DFT results

Within PBEsol, Co2In3 (space group P-3m1) is found to have a magnetic moment of 0.1 μ_B/atom.

ZrVI6 (space group P-31m) (at 4 GPa) was studied in PBEsol0 (remark: not the ground state), where its magnetic moment equals 0.4 μ_B/atom.

Within v2-sregTM, In$_4$GaAsSb$_4$ (space group No. 160) (at p = 4.5 GPa) is found to have a density of electronic states g(E) within roughly 0.2 eV on either side of the Fermi level of 0.029 states/eV per atom.

half-Heusler HfNiPb was studied in rSCAN, where its harmonic mean of the directional hole effective masses equals 0.427 m_e.

Ba$_2$InO$_3$Br (space group No. 129) (biaxially strained by +2% in the (001) plane, cell otherwise fixed) was studied in evGW@r2SCAN, where its computed minimum direct band gap equals 4.095 eV.

Within LDA, NaHS (space group I4/m) is found to have a computed bandgap energy of 2.7 eV.

Within PET-OMAD-S (machine-learned potential), In$_6$GaSbAs$_6$ (space group No. 160) is found to have an elastic stiffness c44 of 22.63 GPa, a VRH Poisson's ratio of 0.289, a Vickers hardness (empirical model) of 3.948 GPa, a v$_L$ (polycrystal) of 3.973 km s⁻¹, a shear sound speed (polycrystalline) of 2.166 km s⁻¹ and a θ$_D$ from the mean sound velocity of 236.0 K.

Within r2SCAN, In$_3$AlAs$_2$Sb$_2$ (space group No. 156) (uniaxial strain ∥ [0001]: +2%, transverse dimensions constant) is found to have a lowest optical-branch frequency at the BZ center (negative for an imaginary mode) of 30.75 cm⁻¹.

Measurements on TiCo2Ga (Fm-3m) find a volume of 12.47 Å³/atom (diffraction). Heusler TiCo$_2$Ga was studied in r2SCAN, where its mean atomic volume equals 12 Å^3/atom.

SnGe$_4$Si (space group No. 156) was studied in MACE-MPA-0 (machine-learned potential), where its mean atomic volume equals 25 Å^3/atom.

Within r2SCAN, L12 FePt$_3$ (space group No. 221) (uniaxial strain ∥ [110]: +3%, transverse dimensions constant) (remark: not the ground state) is found to have a mean nearest-neighbor separation of 2.750 Å, a shortest Fe–neighbor distance in the first coordination shell of 2.750 Å and a longest Fe bond length in the first coordination shell of 2.833 Å.

In$_2$ZrF$_6$ (space group No. 12) (uniaxial strain ∥ [100]: +2%, transverse dimensions constant) was studied in r2SCAN+SOC, where its E$_{strained}$ − E$_{unstrained}$ equals 0.956 meV atom⁻¹ and its uniaxial stress σ (positive in tension) equals 0.769 GPa.